First-principles data

- Ba4N2HBr (space group R-3m), +0.75% biaxial strain parallel to (0001): DFT (r2SCAN) average volume per atom 26.9 Å³ per atom
- MgZn2S3 (space group P3m1), -0.5% biaxial strain parallel to (0001): DFT (r2SCAN) average volume per atom 20.4 Å³ per atom
- WMo2O8 (space group P-3m1), +3% biaxial strain parallel to (0001): vdW-DF-cx (remark: doubtful: it relaxed to a cell whose proportions differ from the given one's by over 8%) average volume per atom 12.9 Å³ per atom
- SnGe3 (space group R3m), +0.5% biaxial strain in the (0001) plane: DFT (PBEsol) average volume per atom 26.0 Å³ per atom
- SrTa2O6 (strontium metatantalate) (space group Pbam): DFT (PBEsol) average volume per atom 13.3 Å³ per atom; vs measured: SrTa2O6 (Pnma): volume = 13.12 Å³/atom (diffraction)
- Pb5S2Se3 (space group I4/mmm): hybrid DFT (HSE06) average volume per atom 28.3 Å³ per atom
- InAlGaAs2Sb (space group Cm): r²SCAN+SOC average volume per atom 26.8 Å³ per atom
- Rb4Au4Se2TeS (space group Imm2): vdW-DF3-opt1 average volume per atom 31.7 Å³ per atom
- Ge4SF6 (space group R3), pressurized to 3 GPa: rVV10 average volume per atom 15.7 Å³ per atom
- YPd5Te (space group P4/mmm): WC average volume per atom 18.1 Å³ per atom
- Au3Sn6BiSb2 (space group C2/m): hybrid DFT (HSE06) average volume per atom 26.0 Å³ per atom
- HgCd3S2Te2 (space group P3m1): r²SCAN+SOC average volume per atom 30.1 Å³ per atom